First-principles data

1. LiHC2O4·H2O (P1): r²SCAN+rVV10 calculated energy band gap 3.78 eV
2. tetragonal SrBiS2F (P4/nmm): hybrid DFT (HSE06) calculated minimum direct energy gap 1.23 eV; vs expt.: optical gap = 1.07 eV (at an unstated temperature, by optical absorption, on a powder)
3. Ag2CrF6 (C2/m): r²SCAN+U calculated Eg (Li-filled) 2.44 eV
4. tetragonal PdGeI4 (I4/mcm): rev-vdW-DF2 net magnetization 0.00 μ_B/atom
5. La3RhTe4 (R3m): DFT (PBE) net magnetization 0.00 μ_B/atom
6. orthorhombic TaNb4Si2B (Fmmm): DFT (PBE) heat of formation -0.65 eV/atom
7. Cu2FeVO4 (P2/m): r²SCAN+U calculated energy band gap 0.66 eV
8. orthorhombic Li2CrTiO4 (Imma): r²SCAN+rVV10 average volume per atom 8.8 Å^3/atom
9. cubic YCu3Co4O12 (Im-3): DFT (r2SCAN) average volume per atom 8.9 Å^3/atom
10. cubic Cu6TaNbS8 (F-43m): DFT (r2SCAN) net magnetization 0.00 μ_B/atom
11. namansilite (NaMnSi2O6): DFT (r2SCAN) net magnetization 0.40 μ_B/atom
12. monoclinic SnTaF7 (P21): r²SCAN+rVV10 calculated energy band gap 4.44 eV